According to PET-OMAD-S (machine-learned potential), monoclinic Ge₃Sn₃Se₅Te in C2/m has a cell volume per atom of 24.7 Å³ per atom. According to r2SCAN, rhombohedral SrPdCuZn in R3m has a theoretical density of 6.256 g/cc, a mean NN distance of 2.653 Å, an a-axis lattice constant of 4.329 Å, a c lattice constant of 15.85 Å and a ⟨dNN⟩ (Pd site, 6-fold coordination) of 2.580 Å. At the HSE06 level, orthorhombic SrFeAl₂ in Cmcm (remark: not the ground state; doubtful) shows a cell volume per atom of 22.9 Å³ per atom. According to PET-OMat-S (machine-learned potential), orthorhombic ReMoSe₄ in Cmmm (remark: doubtful: it relaxed to a cell whose proportions differ from the given one's by over 8%) has a cell volume per atom of 21.9 Å³ per atom. According to PBEsol, orthorhombic silica in Imma has a cell volume per atom of 11.3 Å³ per atom. In the lab, SiO2 (P3221) shows a volume of 13.03 Å³/atom (diffraction). At the HSE06 level, PtN2 in Pa-3 (-1.6% biaxial strain in the (001) plane) (remark: doubtful) shows a harmonic average of the effective mass of holes over crystal directions of 0.283 m0. At the r2SCAN level, BaLu2PdO5 in P4/mbm (on the lattice of BaLa2PdO5) shows a strong optical absorption onset E_onset at 10 μm⁻¹ of 3.243 eV, a R at 589 nm of 18.75 %, an index of refraction n for 589 nm light of 2.527, a k (589 nm) of 0.029, an index of refraction n for 193 nm light of 2.019 and a k (193 nm) of 1.060. According to r2SCAN, monoclinic Mo₃Hf₂Ta₃C₈ in P2/m (remark: without LO-TO splitting) has a highest Γ-point phonon frequency of 707 cm-1. At the PBEsol level, tetragonal Ag₂Zn₅Al in I4/mmm (relaxed from I4mm) shows a D(E) averaged from about 0.2 eV below to about 0.2 eV above EF of 0.314 states/eV per atom and a relative total energy (I4/mmm phase taken as zero) of 0.00 meV/atom. According to PBEsol, cubic RbBaHgBi in F4̄3m has a cell volume per atom of 37.0 Å³ per atom. At the LDA level, SrGeF in R-3m shows a me* of 0.08 m0. According to LDA, Nb3S4Se2 in P3m1 (on the lattice of Re3S4Se2) has a D(E) averaged from about 0.2 eV below to about 0.2 eV above EF of 0.895 states/eV per atom. According to PBEsol, hexagonal ZnSc₂HfO₆ in P6̄m2 has a formation enthalpy of -2.96 eV per atom. According to PBEsol, orthorhombic BaYCuS₂Te in Cmcm (in the BaLaCuS₂Te lattice) has a me* of 0.66 m0. According to HSE06+D3, cubic Rn in Im3̄m (at 1.5 GPa) has a theoretical energy band gap of 5.80 eV. At the PBEsol level, orthorhombic BaZn₂O₃ in Immm shows a vt (polycrystal) of 2.850 km/s and a θD from elastic constants of 402.4 K. According to PBEsol, Ga2B4N3P3 in P3m1 has a cell volume per atom of 10.8 Å³ per atom. At the HSE06 level, tetragonal Ni₅LiP in P4/mmm (uniaxial strain ∥ [110]: +3%) (remark: doubtful: the cells may be in different spin or electronic states, so their differences needn't come from the stated change) shows a cell volume per atom of 11.4 Å³ per atom. At the HSE06 level, cubic Rb₃TaSe₄ in I4̄3m shows a cell volume per atom of 37.2 Å³ per atom. According to HSEsol, tetragonal NdPd₂Sn₂ in I4/mmm (-3% strain along [100], no Poisson relaxation) (remark: doubtful) has a D(E) averaged from about 0.2 eV below to about 0.2 eV above EF of 0.436 states/eV per atom and a spin polarisation near the Fermi level of -4.99 %. According to MGGAC, zinc-blende magnesium telluride (at 4.5 GPa) has a harmonic average of the effective mass of holes over crystal directions of 0.525 m0. At the PBEsol0 level, orthorhombic tungsten trioxide in Pbcn (+3.6% strain along [001], no Poisson relaxation) shows a theoretical Eg (direct) of 3.525 eV. Experiment gives unstrained WO3 (P21/c) a smallest direct gap of 3.5 eV (direct optical gap, photoelectrochemical). At the PET-OMAD-S+D3(BJ) (machine-learned potential) level, orthorhombic Ag₂MgI₄ in Cmmm shows a compression modulus of 36 GPa. At the MS-PBEl level, rhombohedral ZrNb₃Co in R3m shows a D(E) averaged from about 0.2 eV below to about 0.2 eV above EF of 0.918 states/eV per atom. According to PBEsol, orthorhombic Sc₄S₃ in Cmmm has a cell volume per atom of 18.5 Å³ per atom. At the MACE-MPA-0 (machine-learned potential) level, cubic TiV₂Cr in Fm3̄m shows an elastic stiffness c11 of 241.2 GPa, an elastic stiffness c12 of 118.2 GPa and an elastic stiffness c44 of -12.86 GPa. At the SevenNet-0+D3(BJ) (machine-learned potential) level, monoclinic TaMoReSe₆ in Cm shows a compression modulus of 52 GPa. At the PBEsol level, tetragonal NaGaGeSe₄ in I4̄ shows a cell volume per atom of 26.6 Å³ per atom. According to PET-MAD-S 1.6 (machine-learned potential), monoclinic Ag₂ZnAl₂S₅ in Cm has a compression modulus of 66 GPa. At the PBEsol level, Na9NTe3 in Pm-3m shows a Poisson's ratio νH in the Hill approximation of 0.255, a longitudinal sound speed in the polycrystalline material of 3.804 km/s, a vt (polycrystal) of 2.182 km/s and a θD from elastic constants of 245.5 K. At the HSE06 level, Sr2ZrSnO6 in P21/c shows a theoretical energy band gap of 5.90 eV. At the PET-OMat-S (machine-learned potential) level, tetragonal TaPt₆Sn in P4/mmm shows a Voigt–Reuss–Hill shear modulus of 60.73 GPa, a VRH Young's modulus of 166.0 GPa, an elastic stiffness c11 of 291.3 GPa, an elastic stiffness c12 of 176.7 GPa, an elastic stiffness c13 of 165.0 GPa and an elastic stiffness c33 of 273.5 GPa.